| Compound | Symmetry | System | Functional | Remark | Theoretical largest gap near E_F [eV] | Theoretical HOMO-LUMO energy gap ΔE_HL [eV] | experiment |
|---|---|---|---|---|---|---|---|
| Fe2PdNiSb12 | P-1, #2 | - | r2SCANh | doubtful: the run may have ended in a false, metastable or unconverged electronic or spin state | 0.492 | 0.492 | - |
| SnSiO4 | P-421m | neutral Si vacancy, 24-atom cell | PBEsol | - | 2.086 | 0.000 | - |
| MoSSe | P3m1, #156 | neutral sulfur vacancy (site 4 of 4), periodic cell with 36 atoms | HSE06@PBE | - | 0.488 | 0.488 | MoSSe (P3m1): optical gap 1.68 eV (film, 1 layer, photoluminescence) |
| ordered In0.5Ga0.5S0.25Se0.75 | P3m1, #156 | neutral selenium vacancy (site 1 of 3), biaxial ε_∥ = +1%, (0001) plane in the ordered lattice's basis, cell size 32 atoms | PBE+D3(BJ) | - | 0.499 | 0.499 | - |